r2SCAN+D3(BJ) predicts that t-HfO2 has a volume per atom of 11.0 Å³/atom. When HfO2 (P21/c) is measured, the volume is 11.53 Å³/atom (diffraction).
GGA-PBE predicts that Ag2GeS3 in #36 has a volume per atom of 23.0 Å³/atom. When Ag2GeS3 (Cmc21) is measured, the volume is 22.06 Å³/atom (diffraction).
GGA-PBE predicts that Ti3Co2NiSiGe2 in Pm has a volume per atom of 13.6 Å³/atom.
GGA-PBE predicts that MgCd3O4 in #221 has a volume per atom of 12.9 Å³/atom.
r²SCAN gives ZrTiO4 in #88 a volume per atom of 10.7 Å³/atom.
GGA-PBEsol predicts that Sr4Li4AlSn3 in #156 has a volume per atom of 27.4 Å³/atom.
GGA-PBE gives CsSb2S4 in #2 a volume per atom of 31.9 Å³/atom.
PBE+D3(BJ) predicts that PtTe2 in #12 has a volume per atom of 24.1 Å³/atom. Experimentally, PtTe2 (P-3m1) has a volume of 24.43 Å³/atom (diffraction).
r²SCAN gives Mo3Al3SiGe2 in #5 a volume per atom of 14.7 Å³/atom.
GGA-PBEsol gives FePt in #166 a volume per atom of 13.5 Å³/atom. Experimentally, FePt (P4/mmm) has a volume of 13.80 Å³/atom (diffraction).
PET-OMAD-S (machine-learned potential) gives Cd2SeTe in #156 a volume per atom of 31.1 Å³/atom.
PET-OMAD-S (machine-learned potential) gives B2CS in #160 a volume per atom of 8.8 Å³/atom.
GGA-PBE gives Heusler ScCu2In in Fm-3m a volume per atom of 16.6 Å³/atom. When it is measured, the volume is 16.09 Å³/atom (diffraction).
r²SCAN gives Na2Se2S in #36 a volume per atom of 23.9 Å³/atom.
GGA-PBE gives rutile IrO2 a volume per atom of 10.9 Å³/atom. Experimentally, it has a volume of 10.68 Å³/atom (diffraction).
SevenNet-l3i5 (machine-learned potential) predicts that cubic perovskite CsCaF3 in Pm-3m has a volume per atom of 19.2 Å³/atom.
MS2 predicts that hcp Zn in P63/mmc has a volume per atom of 14.1 Å³/atom. Experimentally, it has a volume of 15.21 Å³/atom (diffraction).
PET-OMat-S (machine-learned potential) predicts that PdAu in R-3m has a volume per atom of 16.6 Å³/atom.
r²SCAN gives face-centered cubic K a volume per atom of 76.3 Å³/atom. In experiments on K (Im-3m), the volume is 71.77 Å³/atom (66 K, diffraction).
r²SCAN predicts that PtPdGeSi in #26 has a volume per atom of 15.6 Å³/atom.
GGA-PBEsol gives ThSb2 in P4/nmm a volume per atom of 28.6 Å³/atom. Experimentally, ThSb2 (P4/nmm) has a volume of 28.97 Å³/atom (diffraction).
PET-OMat-S (machine-learned potential) gives InGa4Al3Sb4As4 in #6 a volume per atom of 27.5 Å³/atom.
r²SCAN predicts that Zr2NiPtGe2 in #115 has a volume per atom of 18.2 Å³/atom.
PET-OMat-S (machine-learned potential) gives TaNbVCN2 in #6 a volume per atom of 11.1 Å³/atom.
PBE+D3(BJ) gives Sn2S3Se in #26 a volume per atom of 23.3 Å³/atom.
PBE+D3 predicts that zinc-blende BeS in #216 has a volume per atom of 14.1 Å³/atom.
PET-OMAD-S (machine-learned potential) predicts that TiZnRh2 in P4/mmm has a volume per atom of 13.6 Å³/atom.
GFN1-xTB (tight binding) gives In2GaAlP4 in #8 a volume per atom of 23.8 Å³/atom.
GGA-PBE predicts that C in #227 has a volume per atom of 5.7 Å³/atom. Measurements on it find a volume of 5.67 Å³/atom (313 K, diffraction).
GGA-PBEsol gives wurtzite CdSe in #186 a volume per atom of 28.0 Å³/atom. Measurements on it find a volume of 28.05 Å³/atom (diffraction).
SevenNet-l3i5 (machine-learned potential) gives scheelite-type RbTcO4 in I41/a a volume per atom of 20.2 Å³/atom. Experimentally, it has a volume of 18.70 Å³/atom (diffraction).
GGA-PBE predicts that Al2O3 in #160 has a volume per atom of 9.4 Å³/atom. In experiments on Al2O3 (R-3c), the volume is 8.48 Å³/atom (diffraction).